Fe6GeSi [P4/mmm] (-1% biaxial strain in the (001) plane) was studied in SevenNet-0 (machine-learned potential), where its volume per atom equals 12 Å³ per atom.
Within SevenNet-0+D3(BJ) (machine-learned potential), ordered InTe0.25Se0.25S0.5 [R3m] is found to have a volume per atom of 29 Å³ per atom.
Experiment gives unstrained Sb (R-3m) a volume of 30.21 Å³/atom (299 K, diffraction). Within PBEsol, rhombohedral antimony (+2.4% biaxial strain in the (0001) plane) is found to have a volume per atom of 30 Å³ per atom.
In the lab, LaScO3 (Pnma) shows a volume of 13.31 Å³/atom (diffraction). orthorhombic lanthanum scandate was studied in r2SCAN, where its volume per atom equals 13 Å³ per atom.
Within LDA, MgCd2SSe2 [P-3m1] is found to have a volume per atom of 20 Å³ per atom.
NaLiO [I4/mmm] was studied in PBE, where its volume per atom equals 16 Å³ per atom.
NaV6Au2O12 [P-3] was studied in PBE+U, where its volume per atom equals 11 Å³ per atom.
Within GFN1-xTB (tight binding), Ga2AlAs3 [Imm2] is found to have a volume per atom of 23 Å³ per atom.
Within PBE, IrIn6Ge2O8 [Fm-3m] is found to have a volume per atom of 16 Å³ per atom.
Measurements on unstrained Li7Pb2 (P-3m1) find a volume of 18.66 Å³/atom (diffraction). Within r2SCAN, Li7Pb2 [Cmmm] (+0.75% uniaxial strain along [100]) is found to have a volume per atom of 19 Å³ per atom.
Within SevenNet-0 (machine-learned potential), ordered PbS0.5Se0.5 [R-3m] is found to have a volume per atom of 29 Å³ per atom.
Within PBE, Ti2NbMoN4 [P3m1] (-0.5% uniaxial strain along [1-100]) is found to have a volume per atom of 10 Å³ per atom.
Experiment gives Ti2Sn (P63/mmc) at ambient pressure a volume of 17.81 Å³/atom (diffraction). Ti2Sn [P63/mmc] (at 7.5 GPa) was studied in PBE, where its volume per atom equals 18 Å³ per atom.
As measured, Ni (Fm-3m) has a volume of 10.94 Å³/atom (diffraction). Within PBEsol, fcc nickel is found to have a volume per atom of 10 Å³ per atom.
Zr5CuPb3 [P63/mcm] (-0.5% biaxial strain in the (0001) plane) was studied in PBE, where its volume per atom equals 22 Å³ per atom.
Cd5ZnSSe5 [Cm] (+1.2% uniaxial strain along [010]) was studied in PBE, where its volume per atom equals 28 Å³ per atom.